First-principles data

LiCu₂SbS₄ [I-42m] / DFT-PBEsol / volume 19.7 Å³ per atom
SnSi3O8 [C2], +4.5% biaxial strain in the (001) plane / HSE06@PBE (remark: doubtful: the cells may differ in a second way, such as a distortion that only some of them made, so their differences needn't come from the stated change) / calculated smallest direct gap 5.535 eV
BaCuSi₂ [Cmcm] / vdW-DF-cx / density of states within about 0.2 eV of the Fermi level 0.448 states/eV per atom
BaNiO₂ [P3₁21] / DFT-PBEsol / largest spin moment on one atom 1.411 μB
InGa₃Al₂N₆ [C222] / mBJ / hole mass (harmonic mean over directions) 0.617 m_e
PbHOBr [P63mc] / TASK (remark: doubtful) / electron effective mass 0.55 electron masses
Nb8Re [I4/mmm], at 16 GPa / DFT (LDA) / calculated band gap 0.00 eV
Co [Pm-3n] / MEAM (force field) / volume 11.2 Å³ per atom; vs expt.: Co (Fm-3m): volume = 11.13 Å³/atom (291 K, diffraction)
ScIn₂YN₄ [Pmm2], on the lattice of ScGa2YN4 / r2SCAN50 / calculated smallest direct gap 6.014 eV
InAg₂Sb [P2₁/m] / DFT-r2SCAN / density 8.503 g/cm³ / mean distance to the nearest neighbour 2.909 Å / lattice constant a 6.236 Å / lattice constant b 3.359 Å / lattice constant c 8.673 Å / β of the conventional cell 103.5 °
LaBiS [P4/nmm], -0.8% biaxial strain in the (001) plane / DFT-HSE06 (remark: doubtful: the k-mesh, or the interpolation on it, may be too coarse) / density of states within about 0.2 eV of the Fermi level 0.072 states/eV per atom
Cs₂NaNbOH₅ [I4mm] / SevenNet-0 (machine-learned potential) / elastic constant C44 8.39 GPa / Poisson's ratio (Hill average) 0.285 / longitudinal speed of sound in a polycrystal 2.415 km/s / transverse speed of sound in a polycrystal 1.323 km/s / elastic Debye temperature 161.0 K
AlFeO3 [R-3c] / DFT-HSE06 / largest spin moment on one atom 4.285 μB
Sc₂InS [R3m], +1.12% shear strain between [0001] and [1-100] / DFT-r2SCAN / mean distance to the nearest neighbour 2.675 Å / shortest distance from In to its first shell of neighbours 3.099 Å / longest distance from In to its first shell of neighbours 3.138 Å
Li2InGaSe2Te2 [P1] / DFT-PBEsol (remark: doubtful) / hole mass (harmonic mean over directions) 0.724 m_e
Sc₂GeSe₄ [P-1] / PET-OMat-S (machine-learned potential) / volume 24.6 Å³ per atom